Calculated properties

Q: What does PBEsol give for a free-standing 2D crystal of Mg2FeO6 (remark: doubtful: the run may have ended in a false, metastable or unconverged electronic or spin state)?
A: The E_vac − E_F is 8.20 eV.

Q: What does WC give for Mg2SSe (P-4m2, No. 115) ([110] axis strained uniaxially by -1%)?
A: The calculated band gap is 2.67 eV.

Task: estimate the WC result for La2MoN2O2 (P-6m2) (at 1.5 GPa) (remark: doubtful).
Answer: electron spin polarization in an energy window around E_F -23.20 %

Task: estimate the PBEsol result for a free-standing 2D crystal of Mg2GeBr6.
Answer: nearest-neighbor distance averaged over all atoms 2.682 Å, thickness between the outermost atoms 3.144 Å, a-axis length 3.859 Å, b 20.24 Å and avg. NN distance at the Ge site (6 neighbors) 2.787 Å

Q: What does WC give for Sr2ZnH6 (I4/mmm, No. 139)?
A: The calculated minimum direct energy gap is 2.567 eV.

Q: What does PBEsol give for Pb2HfTiO6 (P4mm, No. 99) ([001] axis strained uniaxially by +1%)?
A: The elastic strain energy is 0.299 meV atom⁻¹ and the uniaxial stress (tension positive) is 0.921 GPa.

Task: estimate the PET-OMAD-S (machine-learned potential) result for rhombohedral BaTiO3 (R3m, No. 160) (under biaxial strain of +3% in the (0001) plane).
Answer: volume per atom 13.4 A^3/atom
When unstrained BaTiO3 (R3m) is measured, the volume is 12.84 Å³/atom (diffraction).

Q: What does PET-MAD-S 1.6 (machine-learned potential) give for Pd2Na (P63/mmc, No. 194) (under biaxial strain of +2.4% in the (0001) plane)?
A: The elastic strain energy is 9.624 meV atom⁻¹ and the mean in-plane stress σ_∥ (positive = tensile) is 3.392 GPa.

Task: estimate the LDA result for Ge2Pb3C3Sn2 (R3m, No. 160).
Answer: volume per atom 21.1 A^3/atom

Q: What does bond-order (force field) give for ZnTe (P6422, No. 181) (biaxially strained by +2.25% in the (0001) plane, cell otherwise fixed) (remark: doubtful: it relaxed to a cell whose proportions differ from the given one's by over 8%)?
A: The elastic strain energy is 9.707 meV atom⁻¹ and the mean in-plane stress σ_∥ (positive = tensile) is 2.647 GPa.

Task: estimate the PET-OMat-S (machine-learned potential) result for a free-standing 2D crystal of GeSe (-3% in-plane biaxial strain).
Answer: min. optical phonon freq. at Γ (imag. as negative) 70.65 cm^-1

Task: estimate the optB88-vdW result for Sr2ZrPbO6 (Fm-3m, No. 225).
Answer: calculated minimum direct energy gap 2.697 eV

Q: What does revPBE give for InGaAlN3 (Cm, No. 8) (biaxially strained by +2.4% in the (010) plane, cell otherwise fixed)?
A: The hole eff. mass (directional harmonic avg.) is 0.412 mₑ.

Task: estimate the SCAN result for rocksalt InN.
Answer: calculated band gap 0.34 eV
Experiment gives InN (wurtzite, P63mc) a band gap of 0.7 eV (298 K, approximate).

Q: What does PBEsol give for Ti4Pt3NiGe4 (R3m, No. 160)?
A: The electron band mass is 2.10 mₑ.

Task: estimate the PBE result for a free-standing 2D crystal of Bi2Sb2Te3Se3 (+0.8% in-plane biaxial strain).
Answer: electron affinity (EA) 4.95 eV